PBEsol run on Cr2N8Ta5W [C2/m] finished: mean distance between the tantalum site and the 6 closest atoms = 2.178 angstrom
PBEsol run on titanium(II) selenide [Pnma], +0.8% uniaxial strain along [100] finished: volume per atom = 16.9 Å³ per atom; vs measured: unstrained TiSe (Pnma): volume 17.56 Å³/atom (diffraction)
LDA run on BrClCs2I4Sn [I4mm] (remark: doubtful: the gap is so narrow that the bands may be crossed or inverted) finished: calculated E_g^dir = 0.420 eV
PBEsol run on CoFeS2 [R-3m] finished: enthalpy of formation = -0.19 eV/atom
optB88-vdW run on hcp Ru [P63/mmc], +1% biaxial strain in the (0001) plane, other dimensions held finished: density of states within about 0.2 eV of the Fermi energy = 0.849 states/eV per atom, Fermi velocity averaged over the Fermi surface = 6.564 10⁵ m/s, strain-induced change in total energy = 6.258 meV per atom, ⟨σ_∥⟩ (tension positive) = 6.839 GPa
PBE+D3 run on barium lithium hydride [Pm-3m] finished: G_H = 40.78 GPa, E_VRH = 90.62 GPa, elastic modulus C11 = 89.65 GPa, elastic modulus C12 = 13.41 GPa, elastic modulus C44 = 42.66 GPa
r²SCAN run on ordered Sn0.25Ge0.5625Si0.1875 [P3m1] finished: lowest zone-center optical phonon frequency (negative if imaginary) = 29.52 cm^-1
PBE+D3(BJ) run on AlBiO3 [R-3], -1.2% biaxial strain in the (0001) plane (remark: doubtful: the reference from which the result counts may be unsound) finished: relative change in the (0001) interplanar spacing = 0.921 %
PET-OMat-S (machine-learned potential) run on dipotassium fluorophosphate [Pnma], +2.4% uniaxial strain along [100] finished: strain-induced change in total energy = 0.808 meV per atom, uniaxial stress σ (positive in tension) = 0.597 GPa
PBEsol run on BaCaW2O8 [I-4], -1.5% biaxial strain in the (001) plane, other dimensions held finished: calculated E_g^dir = 4.264 eV
PBEsol run on Co3PdMn3 [R3] finished: mass per unit volume = 9.838 g/cc, average nearest-neighbor distance = 2.380 angstrom, lattice constant a = 6.549 angstrom, lattice constant c = 6.108 angstrom, mean distance between the manganese site and the 12 closest atoms = 2.475 angstrom
revTPSS run on CdSnSeTe [Ima2] (remark: doubtful: it includes the strain energy of another functional's geometry) finished: enthalpy of formation = -0.32 eV/atom
PBEsol run on layered lithium cobaltate [R-3m] (remark: doubtful) finished: ε_s = 16.2
PET-OMat-S (machine-learned potential) run on ordered PbHf0.5Ti0.5O3 [P4mm], +1% biaxial strain in the (001) plane finished: strain-induced change in total energy = 1.738 meV per atom, ⟨σ_∥⟩ (tension positive) = 2.046 GPa
PBE run on AuAlS2 [P63/mmc] finished: elastic modulus C13 = 48.02 GPa, elastic modulus C33 = 314.0 GPa, elastic modulus C44 = 14.17 GPa, ν_VRH = 0.323, polycrystalline longitudinal sound velocity = 4.457 km s⁻¹, shear sound speed (polycrystalline) = 2.278 km s⁻¹
rev-vdW-DF2 run on CdCl2-type nickel dichloride (remark: without LO-TO splitting) finished: highest-frequency Γ mode without LO–TO splitting = 261 cm^-1